We ran LAK on In3NSb2 (P3m1) (remark: doubtful: it includes the strain energy of another functional's geometry) and found that its formation energy is 0.10 eV/atom.
When CoFe2Pt (P4/mmm) is calculated with SevenNet-l3i5 (machine-learned potential) (remark: not the ground state), the formation energy is -0.19 eV/atom.
We ran WC on MgCd3Cu2O6 (P3m1) and found that its formation energy is -1.19 eV/atom.
We ran PBEsol+D3 on Na2GeO3 (Cmc21) and found that its formation energy is -1.85 eV/atom.
We ran r²SCAN on LaLuSe3 (P21/m) (remark: doubtful: it includes the strain energy of another functional's geometry) and found that its formation energy is -2.18 eV/atom.
When YPt2InSb (P4/nmm) is calculated with r²SCAN, the formation energy is -0.71 eV/atom.
We ran PBE on NbCu (P-6m2) and found that its formation energy is 0.23 eV/atom.
When Ge3As4 (I-43d) is calculated with PBEsol, the formation energy is 0.18 eV/atom.
We ran PBE on W2MoS5Se (Cm) (remark: doubtful: it includes the strain energy of another functional's geometry) and found that its formation energy is -0.85 eV/atom.
We ran PBE+D3(BJ) on W2Nb2S7Se (Pm) and found that its formation energy is -1.00 eV/atom.
When SiSeCl2 (C2/m) is calculated with rev-vdW-DF2, the formation energy is -0.30 eV/atom.
When Cd3MgS2Se2 (Cmm2) is calculated with PBEsol, the formation energy is -0.78 eV/atom.
When w-BN (P63mc) is calculated with MS2, the formation energy is -1.28 eV/atom. Measurements on it find a formation enthalpy of -263.2 kJ/mol, or -1.364 eV/atom (powder, 298.15 K, fluorine bomb calorimetry).
When Ge2In2O5 (P-3m1) is calculated with PBE (remark: doubtful: it includes the strain energy of another functional's geometry), the formation energy is -1.03 eV/atom.
We ran PET-OMAD-S (machine-learned potential) on KAu4In6 (P-6m2) and found that its formation energy is -0.28 eV/atom.
We ran r²SCAN on YScO3 (I4/mcm) and found that its formation energy is -3.70 eV/atom.
When GaSbBN3 (P3m1) is calculated with PBE, the formation energy is 0.22 eV/atom.
We ran LAK on BaSrZr2O6 (Amm2) (remark: doubtful: it includes the strain energy of another functional's geometry) and found that its formation energy is -3.64 eV/atom.
When Al2SeS (R3m) is calculated with r2SCAN+rVV10, the formation energy is -0.93 eV/atom.
When CrFeGe (P-62m) is calculated with PBE+rVV10L (remark: doubtful: it includes the strain energy of another functional's geometry), the formation energy is 0.05 eV/atom.
When Cs2KCoO3 (P21/c) is calculated with PBE+U, the formation energy is -1.49 eV/atom.
When C15 SrPt2 is calculated with PET-OMat-S (machine-learned potential), the formation energy is -0.87 eV/atom.
We ran r²SCAN on BaS (P63/mmc) (starting prototype: wurtzite) and found that its formation energy is -2.31 eV/atom. As measured, BaS (Fm-3m) has a formation enthalpy of -459 kJ/mol, or -2.38 eV/atom (298 K, thermochemical tables).
We ran PBE on Hg2PbP2 (P-4m2) and found that its formation energy is 0.30 eV/atom.
When In2GaSb2Bi (Cm) is calculated with LDA (remark: doubtful: it includes the strain energy of another functional's geometry), the formation energy is -0.02 eV/atom.
We ran PBE on MoPt2Ni2Si4 (P3m1) and found that its formation energy is -0.15 eV/atom.
When IrSi (P213) is calculated with LDA (remark: doubtful: it includes the strain energy of another functional's geometry), the formation energy is -0.61 eV/atom. Experimentally, IrSi (Pnma) has a formation enthalpy of -128.8 kJ/mol (powder, high-temperature direct synthesis calorimetry).
When Sc3B2N5 (I4/mmm) is calculated with PBEsol, the formation energy is -0.59 eV/atom.
When Pb3ZrHf2O9 (Cmm2) is calculated with MACE-MPA-0 (machine-learned potential), the formation energy is -2.68 eV/atom.
We ran SCAN on Ti3MoSi8 (C222) (remark: doubtful: it includes the strain energy of another functional's geometry) and found that its formation energy is -0.49 eV/atom.
We ran r²SCAN on WMoSe2Te2 (P3m1) (remark: doubtful: it includes the strain energy of another functional's geometry) and found that its formation energy is -0.39 eV/atom.
We ran PBE+D3(BJ) on Sc2Bi2As3Cl3 (C2/m) and found that its formation energy is -0.98 eV/atom.